[DFT (PBE)] ordered Ga0.5Al0.5Sb0.25As0.75 (space group #42): calculated band-gap energy = 0.6 eV
[HSE06@PBE] alpha-SnSe (space group #62), two-dimensional (2D) nanosheet, 3-layer: calculated band-gap energy = 1.2 eV; vs measured: SnSe (alpha phase, Pnma): band gap = 1.4 eV (few layers, film, 6 layers, 4.2 K, scanning tunneling spectroscopy)
[revPBE] L11 PtPd(11-20) slab (space group #166), film 9.6 angstroms in thickness: calculated band-gap energy = 0.0 eV
[PBEsol+U] SrCu2O2 (space group #141): calculated band-gap energy = 2.0 eV; vs measured: optical gap = 3.3 eV (tetragonal, direct, approximate)
[PBE+D3(BJ)] Sn3S4Se2 (space group #8): calculated band-gap energy = 0.9 eV
[DFT (PBE)] Hf2ZrS6 (space group #162), two-dimensional (2D) nanosheet, 2-layer: calculated band-gap energy = 1.0 eV
[HSE06@PBE] TlI, (110) film, about 15 Å thick, with In for the outermost Tl: calculated band-gap energy = 1.4 eV
[HSE06@PBE] ordered KCl0.5Br0.5(11-20) slab (space group #166), film 9.0 angstroms in thickness: calculated band-gap energy = 5.2 eV
[PBE0@PBE] ordered Hf0.5Zr0.5Cl4 (space group #3): calculated band-gap energy = 6.0 eV
[r2SCAN+D3(BJ)] C54 TiSi2 (space group Fddd), (010) surface, 10.2 Å film: calculated band-gap energy = 0.0 eV; vs measured: bulk TiSi2 (face-centred orthorhombic, Fddd): band gap = 0 eV (a metal, no gap)
[PW91] NbWCr2N2(100) slab (space group #129), film 9.0 angstroms in thickness (remark: doubtful): calculated band-gap energy = 0.0 eV
[HSEsol] In2GaSb2As(100) slab (space group #44), film 8.8 angstroms in thickness: calculated band-gap energy = 1.3 eV